* B20 RuGe [P213], (001) surface, 7.2 Å film: DFT-PBEsol E<sub>surf</sub> 1.94 J/m2
* Pb<sub>3</sub>ZrTi<sub>2</sub>O<sub>9</sub> [Pmm2, #25], neutral Ti vacancy defect, 30-atom cell, μ<sub>i</sub> = μ<sub>i</sub>(pure element): AM05 (remark: doubtful: it includes the strain energy of another functional's geometry) formation energy 12.18 eV
* LiTaO<sub>3</sub> [P4mm, #99]: SevenNet-0 (machine-learned potential) atomic volume 12.7 Å3/atom [experimental value: LiTaO3 (R3c): volume 10.57 Å³/atom (293 K, diffraction)]
* Li<sub>2</sub>CuO<sub>2</sub> [Immm, #71], (010) surface plane, 7.2 Å thick layer: DFT (LDA) work function Φ 3.56 eV
* ordered Hf<sub>0.5</sub>Ti<sub>0.5</sub>O<sub>2</sub> [P4/nbm, #125]: DFT-PBEsol static relative permittivity 33.2 [experimental value: Hf0.5Ti0.5O2 (phase not stated): static permittivity 34.6 (ceramic, furnace-cooled (low) form)]
* WTiO4 [I-4m2], (100) surface, 5.9 Å film: DFT-PBE density of states N(E) averaged over approximately E<sub>F</sub> ± 0.2 eV 0.557 states/eV per atom
* ZrSnS<sub>2</sub>Se<sub>2</sub>, freestanding sheet: DFT-PBEsol unit-cell parameter a 3.671 Å, unit-cell edge length b 6.552 Å, ⟨d<sub>NN</sub>⟩ 2.570 Å, thickness excluding van der Waals radii 3.099 Å, avg. distance from Se to its 3 NNs 2.711 Å
* TiCoSi [Pnma, #62], (100) surface plane, 6.1 Å thick layer: DFT-PBEsol E<sub>surf</sub> 2.88 J/m2